BLYP predicts that indium gallium aluminum nitride (In2GaAlN4) (No. 8) (+1.5% uniaxial strain along [100]) has a mh* (harmonic average over directions) of 0.308 m_e. HSE06@PBE predicts that calcium zinc oxide (CaZn3O4) (No. 38) has a calculated band gap Eg of 2.9 eV. rVV10 gives B2NAs (No. 44) a ΔEf of 0.3 eV atom⁻¹. DFT (PBEsol) predicts that scandium indium aluminum oxide (ScInAl2O6) (No. 146) (remark: without LO-TO splitting) has a highest optical phonon frequency at Γ of 686 1/cm. SevenNet-0+D3(BJ) (machine-learned potential) predicts that ilmenite lithium niobate (remark: without LO-TO splitting) has a highest optical phonon frequency at Γ of 765 1/cm. Experiment gives it a highest zone-centre phonon of 738 cm⁻¹ (powder, Raman scattering). DFT (PBEsol) gives α-molybdenum monoboride (-2.4% biaxial strain in the (001) plane) (remark: doubtful: the average over energy may be far from the value at the Fermi level itself, and can even change the other way) a DOS within ~0.2 eV of EF of 0.319 states/eV per atom. DFT (PBEsol) predicts that In4AlGaAs4Sb2 (No. 156) (-0.8% uniaxial strain along [1-100]) has an average transverse strain of 0.253 %. DFT (PBEsol) predicts that costibite cobalt antimony sulfide (-2% biaxial strain in the (100) plane) (remark: doubtful) has a DOS within ~0.2 eV of EF of 0.113 states/eV per atom. HSE06 hybrid DFT gives a sheet of GeBi2Te4 (+1% uniaxial strain along a shortest lattice vector) a calculated minimum direct band gap of 1.467 eV. PET-MAD-S 1.6 (machine-learned potential) predicts that Hg2ZnS2Se (Cm) has an atomic volume of 25 Å^3/atom. vdW-DF-cx gives lithium lead titanium hydride (LiPbTiH6) (No. 119) (remark: doubtful: the average over energy may be far from the value at the Fermi level itself, and can even change the other way) a DOS within ~0.4 eV of EF of 0.330 states/eV per atom and a spin polarization around the Fermi energy of 45.55 %. DFT (PBE) predicts that scandium tantalate (No. 14) (-3.6% biaxial strain in the (001) plane, other dimensions held) (remark: doubtful) has a mh* (harmonic average over directions) of 1.436 m_e and a strain energy per atom of 43.46 meV/atom. PET-OMat-S (machine-learned potential) gives Mn6Ga2CN (No. 123) an atomic volume of 11 Å^3/atom. SevenNet-0 (machine-learned potential) gives calcium manganese sulfide (CaMnS2) (No. 160) (remark: not the ground state) a ΔEf of -1.2 eV atom⁻¹. PET-MAD-S 1.6 (machine-learned potential) gives magnesium zinc oxide (MgZnO2) (No. 160) an atomic volume of 12 Å^3/atom. DFT-LDA gives Zr4As5P3 (Pm) an atomic volume of 18 Å^3/atom. MACE-MPA-0 (machine-learned potential) predicts that MnFe4Ni11 (Cm) has a ΔEf of -0.1 eV atom⁻¹. rev-vdW-DF2 gives NaAuSe (P4/nmm) a ΔEf of -0.3 eV atom⁻¹. r2SCAN meta-GGA predicts that HfZrO4 (C2/m) (C2/m order with 25% unlike pairs) has an atomic volume of 14 Å^3/atom. rigid-ion Morse (force field) predicts that zinc metastannate (No. 12) (+2% uniaxial strain along [010]) has an atomic volume of 12 Å^3/atom. DFT (PBEsol) gives indium gallium arsenide (In3GaAs4) (No. 215) (on the lattice of In3GaP4) a frequency of the lowest Γ-point optical mode (negative values denote imaginary frequencies) of 16.67 1/cm. r2SCAN meta-GGA predicts that HfTi3C2N2 (No. 25) (+3% uniaxial strain along [010], other dimensions held) has a DOS within ~0.2 eV of EF of 0.280 states/eV per atom. DFT (PBE) gives B1 potassium fluoride (+1.2% biaxial strain in the (111) plane) a cell parameter a of 5.446 angstrom, a ρ of 2.390 g/cm³, a mean nearest-neighbour (NN) spacing of 2.723 angstrom, a smallest first-neighbour distance of potassium of 2.723 angstrom, a longest K–neighbour distance in the first coordination sphere of 2.723 angstrom and a strain perpendicular to the (111) plane of -1.044 %. Experiment gives unstrained KF (NaCl structure, Fm-3m) a = 5.344 Å (298 K). Experiment gives unstrained KF (cubic, Fm-3m) a density of 2.48 g/cm³ (298 K). r2SCAN meta-GGA gives hafnium zirconium ruthenium nitride (Hf2ZrRuN4) (No. 47) (+0.8% biaxial strain in the (001) plane) a DOS within ~0.2 eV of EF of 0.334 states/eV per atom, a strain energy per atom of 2.172 meV/atom and an avg. in-plane stress (+ = tension) of 4.061 GPa.